First-principles data

[hybrid DFT (HSE06)] Ba4AsCl5 (Immm): computed band gap = 2.3 eV
[hybrid DFT (HSE06)] GaAlO3 (Cm): computed band gap = 5.0 eV [experiment: GaAlO3 (alloy, R-3c): band gap 6.45 eV (film, XPS energy-loss onset)]
[B3LYP] cuprite Cu2O, ε_[110] = -3%, uniaxial: computed band gap = 2.4 eV [experiment: unstrained Cu2O (cubic, Pn-3m): band gap 2.17 eV (298 K)]
[HISS] Sn5SiAs6 (Cm): computed band gap = 0.9 eV
[HISS+SOC] ordered Sc0.125Ga0.75Al0.125N (P-42m): computed band gap = 4.5 eV
[hybrid DFT (HSE06)] AgAuCuNbTe4 (P222): computed band gap = 1.4 eV
[rev-vdW-DF2] Ti2Cu3 (C2/m), on the lattice of Ti2Pd3: computed band gap = 0.0 eV
[r2SCANh+SOC] Mg3Zn4O7 (R3m): computed band gap = 2.6 eV
[revTPSS] Mn2GaGe (Fm-3m): computed band gap = 0.0 eV
[evGW@r2SCAN] In2GaP3 (I-4m2), P = 2 GPa: computed band gap = 2.0 eV
[DD-RSH-CAM] CaAg2GeS4 (I222), +1.5% uniaxial deformation along [100], cell otherwise fixed: computed band gap = 1.8 eV
[DFT (r2SCAN)] Na2LiVS2Se2 (P2): computed band gap = 1.9 eV